DFT results

beta-silicon nitride, initial space group P63/m | HSE06@PBE | calculated direct band gap: 6.033 eV; vs measured: Si3N4 (γ, spinel, Fd-3m): band gap = 5.05 eV (direct)
TaNbO5 (tantalum niobium oxide) in P21/m | HSE | calculated direct band gap: 4.191 eV
GaAlN2 in P3m1, +2% biaxial strain in the (0001) plane | HSE06@PBE | calculated direct band gap: 3.407 eV
Ga8Te4Se3S in P3m1 | PBE+D3(BJ) (remark: doubtful: the gap is so narrow that the bands may be crossed or inverted) | calculated direct band gap: 0.132 eV
TlSbTe2 (thallium antimony telluride) in R-3m | PBE0@PBE | calculated direct band gap: 0.815 eV
HfZrTi2O8 (hafnium zirconium titanium oxide) in Amm2 | HSE | calculated direct band gap: 3.909 eV
B-vanadium pentoxide | PBEsol+U | calculated direct band gap: 1.482 eV; vs measured: V2O5 (Pmmn): smallest direct gap = 2.3 eV (powder, diffuse reflectance)
La2ZnHfO6 (lanthanum zinc hafnium oxide) in Fm-3m | GGA-PBEsol | calculated direct band gap: 2.378 eV
GeCSi10 in Cm | r²SCANh | calculated direct band gap: 0.613 eV
KScSn2O6 in Amm2 | GGA-PBE | calculated direct band gap: 2.099 eV
Ag2FCl in R-3m, in the Ag2FBr lattice | GGA-PBE (remark: doubtful: the gap is so narrow that the bands may be crossed or inverted) | calculated direct band gap: 0.058 eV
Mg3ZnS4 (magnesium zinc sulfide) in C2/m, (010)-plane biaxial strain: +2.4% | WC | calculated direct band gap: 1.740 eV
Hf2SSe3 in P-3m1, P-3m1 atomic arrangement with 25% mixed pairs | HSE06@PBE | calculated direct band gap: 2.129 eV; vs measured: Hf2SSe3 (alloy, P-3m1): band gap = 1.35 eV (300 K, optical absorption edge)
ZrTiO4 (zirconium titanate) in Pc, (010)-plane biaxial strain: -1.2% | GGA-PBEsol | calculated direct band gap: 2.995 eV; vs measured: unstrained ZrTiO4 (alloy, Pbcn): band gap = 3.65 eV (diffuse reflectance at room temperature)
Al8P2As3Sb3 in P3m1 | GGA-PBE (remark: doubtful: the gap is so narrow that the bands may be crossed or inverted) | calculated direct band gap: 0.135 eV
B4 magnesium oxide | HSE06+D3(BJ)-ATM | calculated direct band gap: 5.094 eV; vs measured: MgO (Fm-3m): band gap = 7.7 eV (approximate)